DFT results

compound	space group	case	method	remark	result	experimental value
Mg2ZrS3O	Cm	-	DFT (r2SCAN)	-	calculated Eg 2.42 eV	-
HfNbRuZn	I4/mmm	-	PET-MAD-S 1.6 (machine-learned potential)	doubtful: it relaxed to a cell whose proportions differ from the given one's by over 8%	min. optical phonon freq. at Γ (imag. as negative) 95.79 1/cm	-
RbLiCl2	P4/nmm	-	LDA (VWN)	doubtful	harmonic mean of the directional hole effective masses 1.038 m0	-
Nb5Ru	P4/mmm	-	DFT-PBEsol	-	density of states within about 0.2 eV of the Fermi energy 0.780 states/eV per atom	-
MgZn3Zr4Rh4	I4mm	-1.6% axial strain in the [001] direction	PET-OMat-S (machine-learned potential)	-	min. optical phonon freq. at Γ (imag. as negative) 64.52 1/cm	-
Sn4GeTe5	I4	-	PET-OMat-S (machine-learned potential)	without LO-TO splitting	highest phonon wavenumber at q = 0 (without LO–TO splitting) 135 1/cm	-
Pb3Ge5	Amm2	(010) biaxial strain, ε = +1.5%	hybrid DFT (HSE06)	-	calculated Eg 0.00 eV	-
Be5Se2Te3	I-4m2	-	PET-OMAD-S (machine-learned potential)	-	incompressibility 65 GPa	-
AgGaI4	I-4	at 3 GPa	EV93	-	mean electronic dielectric constant ε∞ 4.804; long-wavelength refractive index n∞ averaged over polarisation directions 2.192; birefringence Δn (ne − no) 0.027	-
Rb2KTeF	P4/mmm	-	hybrid DFT (HSE06)	doubtful: it includes the strain energy of another functional's geometry	energy of mixing ΔE_mix (reference states: Rb3TeF and K3TeF, both in space group Pm-3m) 7.842 meV/atom	-
BaSrZr2O6	I-42m	-	DFT-PBEsol	-	maximum zone-centre phonon frequency ω_max of the modelled cell 785.8 1/cm	-
rock-salt ZrN	Fm-3m	(111) biaxial strain, ε = +1.5%	DFT (LDA)	-	calculated Eg 0.00 eV	unstrained ZrN (NaCl type, Fm-3m): band gap = 0 eV (a metal, no gap)
Ga	R-3m	-	PET-OMat-S (machine-learned potential)	-	average volume per atom 22.9 A^3/atom	Ga (Cmcm): volume = 18.63 Å³/atom (220 K, diffraction)
MgZnO2	Cmmm	pressurized to 1.5 GPa	DFT (LDA)	-	calculated minimum direct energy gap 2.131 eV	MgZnO2 (alloy, P63mc): band gap = 4.5 eV (film)
Mg3Zn2Se5	I-4m2	+1% axial strain in the [110] direction	TM	-	average volume per atom 24.5 A^3/atom	-
FrYS2	P63/mmc	-	DFT-PBEsol	-	me* 0.46 m0	-